Simulation summary

TaW2Mo (space group P2/m) (+1.5% biaxial strain in the (001) plane) was studied in DFT-PBEsol, where its near-Fermi-level density of states (DOS, window half-width ≈ 0.2 eV) equals 0.398 states/eV per atom, its avg. Fermi velocity vF equals 7.365 10⁵ m/s, its energy difference ΔE with respect to the unstrained lattice equals 10.19 meV/atom and its mean in-plane normal stress in the tension-positive convention equals 6.715 GPa.
Within PET-OMAD-S (machine-learned potential), TiMo (space group Cmmm) is found to have an average volume per atom of 15 Å^3/atom.
Fe3ReO6 (space group P21/c) was studied in PBE+U, where its net spin moment equals 1.1 μB/atom.
A 2D sheet of MnFeBr₄ (uniaxially strained in-plane by +4%, normal to a shortest lattice vector) was studied in RPBE, where its net spin moment equals 1.5 μB/atom.
Within DFT-PBE, MnFeNi₆ (space group P4/mmm) ((100) plane strained biaxially by +1.5%, remaining dimensions unchanged) is found to have a near-Fermi-level density of states (DOS, window half-width ≈ 0.2 eV) of 0.707 states/eV per atom, a degree of spin polarisation around EF of -44.47 %, a largest single-site spin moment (m_max) of 3.357 μ_B and an energy difference ΔE with respect to the unstrained lattice of 5.512 meV/atom.
ScGe₂NbO₆ (space group Amm2) (under biaxial strain of -3% in the (001) plane) was studied in DFT-PBE, where its average volume per atom equals 14 Å^3/atom.
Zr₃Si₃N₈ (space group Imm2) was studied in DFT-PBE, where its ΔHf equals -1.0 eV atom⁻¹.
Within DFT-PBE, VWN₂ (space group Pmm2) (under biaxial strain of +2.4% in the (001) plane) is found to have a near-Fermi-level density of states (DOS, window half-width ≈ 0.2 eV) of 0.521 states/eV per atom, an energy difference ΔE with respect to the unstrained lattice of 26.12 meV/atom and a mean in-plane normal stress in the tension-positive convention of 18.00 GPa.
RbH₂PO₃Te (space group Cm) (using the KH₂PO₃Te cell parameters) was studied in DFT (r2SCAN) (remark: doubtful), where its direction-averaged hole mass mh (harmonic mean) equals 1.433 m_0.
ordered MgSnS₀.₅Te₁.₅ (space group Pmmm) was studied in SevenNet-l3i5 (machine-learned potential), where its average volume per atom equals 27 Å^3/atom.
elpasolite Cs₂LiLaI₆ was studied in SevenNet-0 (machine-learned potential) (remark: without LO-TO splitting), where its top zone-centre optical mode equals 143 cm⁻¹.
ordered Cs₀.₂₅K₀.₇₅Cl (space group R3̄m) (-2.4% strain along the [112̄0] axis, no transverse cell relaxation) was studied in SevenNet-l3i5+D3(BJ) (machine-learned potential), where its energy difference ΔE with respect to the unstrained lattice equals 1.716 meV/atom and its uniaxial stress σ (positive in tension) equals -0.709 GPa.
Within SevenNet-0 (machine-learned potential), HfZr₃CN₃ (space group P3m1) ([11̄00], [0001] shear strain component = +2.25%) is found to have an energy difference ΔE with respect to the unstrained lattice of 1.767 meV/atom and a shear stress of 2.024 GPa.
ZnGeN₂ (space group P3m1) was studied in AM05, where its ΔE relative to the Pna21 configuration equals 192.4 meV/atom.
Al5InSb4As2 (space group Cm) was studied in DFT-PBEsol, where its average electron effective mass equals 0.12 m_0.
Within DFT (r2SCAN), HfSiO₄ (space group Pmmm) (at 5 GPa) is found to have a lattice parameter a of 2.943 Å, a b-axis length of 6.356 Å, a c-axis lattice parameter of 6.491 Å, a crystallographic density Dx of 7.400 g/cm³, an average nearest-neighbor distance ⟨dNN⟩ of 1.874 Å and a Hf-site bond length averaged over the 6 nearest neighbours of 2.003 Å. Measurements on HfSiO4 (hafnon, zircon type, I41/amd) at ambient pressure find a density of 7 g/cm³.
ZnAg7 (space group Pmm2) was studied in DFT-PBEsol, where its ΔHf equals 0.0 eV atom⁻¹.
SnSi4Ge5 (space group R3m) (-1% biaxial strain in the (0001) plane) was studied in DFT-PBEsol, where its average volume per atom equals 22 Å^3/atom.
RuNi3Ge2Si2 (space group Pm) (-3% biaxial strain in the (001) plane) was studied in DFT-PBE, where its average volume per atom equals 13 Å^3/atom.
Within DFT-PBE, Na₂TiCl₆ (space group Fm3̄m) is found to have a calculated energy gap of 2.0 eV.
cubic ZrO₂ was studied in GW (G0W0 from PBE), where its calculated minimum direct band gap equals 5.084 eV. Measurements on ZrO2 (monoclinic, P21/c) find a smallest direct gap of 5.3 eV (electron energy loss spectroscopy).
TiWMoC₂ (space group R3m) was studied in DFT (r2SCAN), where its near-Fermi-level density of states (DOS, window half-width ≈ 0.2 eV) equals 0.662 states/eV per atom.
Within MACE-MPA-0 (machine-learned potential), BaPS₃ (space group P2₁/c) is found to have an average volume per atom of 27 Å^3/atom. Measurements on it find a volume of 25.44 Å³/atom (diffraction).
ordered In₀.₅Sc₀.₅N (space group P4/mmm) was studied in DFT-PBE, where its calculated minimum direct band gap equals 0.748 eV.